Computed values

Formula	Space group	Case	Functional	Remark	Volume [Å³ per atom]	experiment
B1 In1 N2	P-4m2, tetragonal	-	PET-MAD-S 1.6 (machine-learned potential)	-	9.9	-
HfNbC2	P4/mmm	+1.6% biaxial strain in the (100) plane	PBE	-	12.1	-
As2 Mo1 Rb1 Ru1	I-4m2, tetragonal	+1.6% uniaxial strain along [110]	PBE	-	23.6	-
Mg3 Pb3 S8 Zn2	C2/m, monoclinic	-	PBE	-	21.4	-
PbTaAsO6	P312	-	PBE	-	14.2	-
Al2 Au2 Pr1	P4/nmm, tetragonal	+0.75% biaxial strain in the (110) plane	PBEsol	-	19.9	-
ordered AlP0.2As0.6Sb0.2	Imm2, orthorhombic	+1.2% biaxial strain in the (001) plane	GFN1-xTB (tight binding)	-	22.4	-
CsCl-type CoFe	-	-2% uniaxial strain along [110]	MEAM (force field)	-	11.6	unstrained CoFe (Pm-3m): volume = 11.66 Å³/atom (diffraction)
Hg4 Ni1	Im-3m, cubic	at 6 GPa	r²SCAN+rVV10	-	20.8	-
InGa2Al2P5	R3m	+1.5% biaxial strain in the (11-20) plane	PBEsol	-	21.7	-
Ag1 Cd1 Mg2	Fm-3m, cubic	at 8 GPa	PBEsol	-	17.1	-
Cl4 Cu1 K2	P4/mmm, tetragonal	-	r²SCAN+rVV10	not the ground state	28.2	-